Simulation summary

Q: What does r2SCAN meta-GGA give for orthorhombic ordered Mg0.7Zn0.3F2 in #31?
A: The atomic volume is 11.1 A^3/atom.

Task: estimate the r2SCAN+U result for monoclinic vanadium tungsten oxide VWO4 in #12.
Answer: atomic volume 12.7 A^3/atom

Q: What does r2SCAN meta-GGA give for Ca3B7C13 in Pmm2?
A: The atomic volume is 11.6 A^3/atom.

Q: What does r2SCAN meta-GGA give for monoclinic K2SiS4 in #5?
A: The atomic volume is 27.8 A^3/atom.

Q: What does r2SCAN meta-GGA give for YFe3RhAs12 in P2/c?
A: The atomic volume is 17.0 A^3/atom.

Q: What does r2SCAN meta-GGA give for monoclinic CaLaCoPtO6 in #7?
A: The atomic volume is 11.5 A^3/atom.

Task: estimate the vdW-DF3-opt2 result for monoclinic ScTeSe4 in #12.
Answer: atomic volume 25.6 A^3/atom

Q: What does r2SCAN meta-GGA give for monoclinic Lu6Th2V5Re3B32 in #6?
A: The atomic volume is 10.1 A^3/atom.

Task: estimate the r2SCAN meta-GGA result for Hf2Rh5PtB in Cm.
Answer: atomic volume 14.5 A^3/atom

Q: What does r2SCAN+U give for cubic lead copper oxide Pb3Cu2O4 in #229?
A: The atomic volume is 25.5 A^3/atom.

Q: What does r2SCAN+rVV10 give for orthorhombic NaSiB6 in #74?
A: The atomic volume is 9.4 A^3/atom.

Q: What does r2SCAN+rVV10 give for rhombohedral germanium selenide?
A: The atomic volume is 23.0 A^3/atom.
Experimentally, GeSe (Pnma) has a volume of 22.91 Å³/atom (diffraction).